First-principles data

In the lab, SiC (P63mc) shows a band gap of 2.8 eV (8-layer polytype, optical). According to r2SCANh, 8H-carborundum in #186 has a calculated band-gap energy of 2.7 eV.
At the r2SCAN+rVV10 level, Ga(CO3)F in Pnma shows a D_calc of 3.77 g/cm^3, a signed distance to the hull of all other phases (positive above) of -11 meV atom⁻¹ and an atomization energy per atom of 5.32 eV per atom.
At the r2SCAN+DMFT at 600 K with a fixed double counting level, BeCo₆Si₁₂ in #8 shows a relative DMFT spectral weight of the magnetic ions at the poorer gap edge (taken as 0 for no gap or a gap set by a wide band) of 0.00 %.
When YAs (Fm-3m) is measured, the density is 5.59 g/cm³ (cubic) and the cohesive energy is 1043 kJ/mol (heats of formation). According to r2SCAN, NaCl-type yttrium monoarsenide has a D_calc of 5.51 g/cm^3, an atomization energy per atom of 5.31 eV per atom and an electronic density of states at the Fermi level N(EF) of 0.076 per eV per atom.
At the r2SCAN level, Ga₄Pd₇Co in #6 shows an average volume per atom of 14 Å^3/atom.
At the r2SCAN level, TiPd₂PbO₅ in #65 shows an average volume per atom of 13 Å^3/atom.
At the r2SCAN+rVV10 level, PtSi₂As₄ in #1 (NM calculation) shows an average volume per atom of 21 Å^3/atom.
At the HSE06 level, sodium nickel orthophosphate in #43 shows an average volume per atom of 11 Å^3/atom.
According to r2SCAN, Ni₄CaSi in #62 (NM calculation) has a D_calc of 5.96 g/cm^3, an atomization energy per atom of 4.60 eV per atom and an electronic density of states at the Fermi level N(EF) of 0.585 per eV per atom.
According to r2SCAN, TiMn2Rh in P4/mmm (remark: the magnetic order is undecided) has a largest atomic magnetic moment of 3.89 Bohr magnetons, a magnetization of 0.44 T, a magnitude of the spin polarization at the Fermi level of 38 % and an E(lowest non-FM order) − E(FM) of -168 meV per magnetic atom.
At the r2SCAN level, Mn2Co3Ga3 in Fmmm shows an average volume per atom of 13 Å^3/atom.
At the r2SCAN level, FePd6Au in P4/mmm shows a rigidity modulus of 58 GPa and an elastic modulus of 158 GPa.
At the r2SCAN level, NiCoThLa₁₀Sb₁₁ in #1 shows a ΔEf of -1.3 eV per atom.
According to r2SCAN+rVV10, Cu₄BiO₃ in #2 has a D_calc of 8.05 g/cm^3, a signed distance to the hull of all other phases (positive above) of 72 meV atom⁻¹, an atomization energy per atom of 4.11 eV per atom and an electronic density of states at the Fermi level N(EF) of 0.04 per eV per atom.
According to a test of r2SCAN's magnetic order (no splitting calculated), RuCuNd₂O₆ in #14 has a mean altermagnetic spin-splitting energy calculated with the HSE06 hybrid functional of 0.000 eV.
At the r2SCAN level, CrMoB₂ in #109 shows a rigidity modulus of 208 GPa and an elastic modulus of 493 GPa.